{"formula": "TiTa2B2", "sg": "P4/mbm", "xc": "r²SCAN, at 300 K with vibrations", "volume at 300 K with vibrations by r2SCAN [Å³ per atom]": 12.25}
{"formula": "LiAg₃O₂", "sg": "#72", "experiment": "volume 14.10 Å³/atom (diffraction)", "xc": "r²SCAN, at 300 K with vibrations", "volume at 300 K with vibrations by r2SCAN [Å³ per atom]": 14.22}